Computed values

Experiment gives Cs2ZrCl6 (Fm-3m) an optical gap of 4.77 eV (nanostructure, UV-visible absorption onset). LDA gives vacancy-ordered double perovskite Cs2ZrCl6 a theoretical minimum direct energy gap of 3.557 eV.

PET-MAD-S 1.6 (machine-learned potential) gives the (100) surface of PdAuSn6Sb2 (C2) (17.4 Å film) (remark: doubtful: the cells may differ in a second way, such as a distortion that only some of them made, so their differences needn't come from the stated change) a surface energy σ of 0.29 J/m2.

PBEsol predicts that Y5SiSe5 (#12) has a density of states within about 0.4 eV of the Fermi energy of 0.202 states/eV per atom.

HSE06 predicts that TaV2W2Si10 (#139) has an E_f of -0.42 eV per atom.

PBEsol gives an Au_Cu center in YCu4Ga8 (#12) (1 in 8) a density of states within about 0.4 eV of the Fermi energy of 0.297 states/eV per atom.

r2SCAN+rVV10 gives a (11-20) slab of Hf2ZrTiN4 (#166) (4.7 Å film) a density of states within about 0.2 eV of the Fermi energy of 0.605 states/eV per atom.

AM05 gives the (010) surface of SnGeSeTe (R3m) (4.2 Å film) an electron affinity of 3.71 eV.

AM05 gives a neutral O_i center in ordered In0.5Al0.5P (#25) (24-atom cell, from the pure elements) (remark: doubtful: it includes the strain energy of another functional's geometry) a defect formation enthalpy ΔHf of -1.98 eV.

LDA gives an Au_Pt center in PtCuAl6 (#47) (25% Au) (remark: doubtful: the k-mesh, or the interpolation on it, may be too coarse) a density of states within about 0.4 eV of the Fermi energy of 0.360 states/eV per atom.

rev-vdW-DF2 predicts that CuGeAsTe (#160) has a density of states within about 0.4 eV of the Fermi energy of 0.304 states/eV per atom.

HSE06 predicts that CoNi3Cu2 (#164) has a theoretical band gap of 0.00 eV.

SevenNet-l3i5 (machine-learned potential) gives Sr2Si2S5O (#139) an E_f of -1.15 eV per atom.

HISS predicts that Fr2RbLuF6 (Fm-3m) (remark: doubtful) has a reciprocal of the direction-averaged inverse hole effective mass of 2.919 m_0.

r2SCAN+rVV10 gives TiTaCo2Al4 (#25) a density of states within about 0.4 eV of the Fermi energy of 0.453 states/eV per atom.

r2SCAN predicts that a sheet of WSSe (#51) (2 layers) has an electron affinity of 3.87 eV.

HSE06 predicts that TiNb2 (#139) (remark: doubtful: it includes the strain energy of another functional's geometry) has an E_f of 0.09 eV per atom.

r2SCAN predicts that NiAgCu4Al2 (#160) has a unit-cell parameter a of 4.143 Å, a c lattice constant of 20.40 Å, a density of 7.799 g/cm^3, an average nearest-neighbor distance of 2.482 Å and a separation of the closest pair of atoms of 2.430 Å.

HSE06 gives K2NiF4-type K2CoF4 (remark: doubtful: the run may have ended in a false, metastable or unconverged electronic or spin state) a theoretical band gap of 0.00 eV.

rVV10 gives a sheet of HgI2 (I41/amd) (2 layers) an electron band mass of 0.30 m_0.

HSE06 gives an Ag_Cu center in CuTa2O6 (#44) (1 in 4) a theoretical electronic gap between occupied and empty levels of 0.158 eV and a largest local magnetic moment (spin contribution) of 0.712 μB.

HSE06 predicts that a (100) slab of Ca4Zn3In (#139) (13.0 Å film) has a work function Φ of 3.17 eV.

r2SCAN predicts that the (11-20) surface of Mg2SeTe (R-3m) (10.0 Å film) has a surface energy σ of 0.65 J/m2.

vdW-DF-cx predicts that a (101) slab of Zr2Ni2Au (#127) (10.4 Å film) has a work function Φ of 3.18 eV.

PBEsol predicts that a (111) slab of In3Sn (#221) (10.8 Å film) (remark: doubtful) has a density of states within about 0.2 eV of the Fermi energy of 0.534 states/eV per atom.

HSE06 gives a (100) slab of CdZn4SSe4 (#119) (6.0 Å film) an electron affinity of 3.50 eV.

LDA predicts that a sheet of AlSCl (#156) (3 layers) (remark: doubtful) has an electron affinity of 7.22 eV.

PBEsol predicts that a La_Ba center in Ba3Cr2S6 (#167) (1 in 12) (remark: not the ground state; doubtful: the moment doesn't fit the electron count, so bands are partly filled on this k-mesh) has a cell spin magnetic moment of 24.86 μB and a largest local magnetic moment (spin contribution) of 3.308 μB.

PBEsol gives CaMg2Cu2 (#139) a density of states within about 0.2 eV of the Fermi energy of 0.480 states/eV per atom, a G_Hill of 21.67 GPa, a Hill-averaged Young's modulus of 57.04 GPa, an elastic stiffness c11 of 66.66 GPa, an elastic stiffness c12 of 42.46 GPa and an elastic stiffness c13 of 40.90 GPa.

r2SCAN gives a (10-10) slab of ZrTi5 (#189) (13.3 Å film) a density of states within about 0.2 eV of the Fermi energy of 1.156 states/eV per atom.

HSE06 gives TiMo2W3PtAl (#1) a density of states within about 0.4 eV of the Fermi energy of 0.626 states/eV per atom, a G_Hill of 120.4 GPa, a Hill-averaged Young's modulus of 312.9 GPa, a maximum zone-centre phonon frequency ω_max of the modelled cell of 359.5 cm^-1, a Poisson's ratio νH in the Hill approximation of 0.299 and a speed of sound (longitudinal, polycrystalline) of 5.541 km/s.

r2SCAN predicts that Al substituting for Hg (next to 4 Te) in Hg2Zn5Se2Te5 (P1) (1 in 4) has a substitution energy E_sub of 0.15 eV.

PBEsol gives the (100) surface of SrAuP (I41md) (6.4 Å film) a work function Φ of 3.49 eV.